monoclinic SnGeSi₆O₁₆ (C2), biaxial ε∥ = -2%, (010) plane; rigid-ion Morse (force field); volume: 14.2 Å³/atom
Cd4SeSTe2 (P4/mmm); r²SCAN+rVV10; volume: 24.6 Å³/atom
orthorhombic TaNb₂C₃ (Immm), biaxial ε∥ = +2%, (001) plane; LDA; volume: 11.1 Å³/atom
monoclinic SiGe₂P₄ (P2₁/m); GGA-PBEsol; volume: 22.4 Å³/atom
cubic Zr₃SiO₈ (P-43m); PET-OMat-S+D3(BJ) (machine-learned potential); volume: 10.6 Å³/atom
orthorhombic CoVSe₄ (Cmmm), at p = 7.5 GPa; PET-MAD-S 1.6 (machine-learned potential); volume: 17.9 Å³/atom
trigonal TiSi₅C₆ (P3m1), uniaxial strain ε = +0.5% along [11-20]; PET-OMat-S (machine-learned potential); volume: 11.0 Å³/atom
LiAlHf2O6 (Pmm2); PW91; volume: 12.9 Å³/atom
L12 TiPt3 (Pm-3m); GGA-PBE; volume: 15.4 Å³/atom; vs experiment: volume 14.80 Å³/atom (diffraction)
orthorhombic InGa₄As₅ (Imm2), biaxial ε∥ = +1%, (001) plane; PET-OMat-S+D3(BJ) (machine-learned potential); volume: 24.2 Å³/atom
wurtzite AlP (P6₃mc); MACE-MPA-0 (machine-learned potential); volume: 20.8 Å³/atom
trigonal Ge₇Sn (P3m1); GGA-PBE; volume: 25.4 Å³/atom
NiAs-type MnSb (P63/mmc), +1% biaxial strain in the (0001) plane; GGA-PBE; volume: 20.6 Å³/atom; vs experiment: unstrained MnSb (P63/mmc): volume 21.26 Å³/atom (diffraction)
VPtS2Se2 (P-3m1), -0.8% biaxial strain in the (0001) plane; PBE+D3(BJ); volume: 18.6 Å³/atom
rhombohedral In₃Ga₂P₃As₂ (R3m), at p = 4 GPa; SevenNet-0 (machine-learned potential); volume: 23.8 Å³/atom
cubic SrSnO₃, uniaxial strain ε = -2% along [111]; rigid-ion Morse (force field); volume: 13.3 Å³/atom; vs experiment: unstrained SrSnO3 (Pnma): volume 13.13 Å³/atom (diffraction)